First-principles data

[PBEsol] MgLu2O4 (Fd-3m): volume = 13.4 Å³/atom
[HSE06] HfV3O8 (Immm): volume = 10.4 Å³/atom
[MS-B86bl] Ba3S2Se (P-3m1): volume = 35.0 Å³/atom
[PET-MAD-S 1.6+D3(BJ) (machine-learned potential)] YSO (Cmce): volume = 16.3 Å³/atom
[r2SCAN+D3(BJ)-ATM] WSCl4 (P-1): volume = 26.3 Å³/atom [measured: volume 26.27 Å³/atom (diffraction)]
[r²SCAN] BaSr4N2S2 (C2/m): volume = 26.1 Å³/atom
[PET-MAD-S 1.6 (machine-learned potential)] GaAl2N3 (Immm), uniaxial strain ∥ [010]: -1.6%: volume = 8.6 Å³/atom
[r²SCAN] Hf2GeTiO8 (Cmmm): volume = 11.2 Å³/atom
[r2SCAN+D4] Au2HgSiTe4 (I-42m): volume = 30.5 Å³/atom
[SevenNet-0+D3(BJ) (machine-learned potential)] KZnSb (P6_3/mmc): volume = 30.1 Å³/atom [measured: volume 31.24 Å³/atom (diffraction)]
[PBEsol] NaAgCdGeSe4 (I-4), uniaxial strain ∥ [100]: -0.5%: volume = 26.8 Å³/atom
[HSE06] Mg2Cu3S4Te (R3m), uniaxial strain ∥ [0001]: -1.5%: volume = 21.0 Å³/atom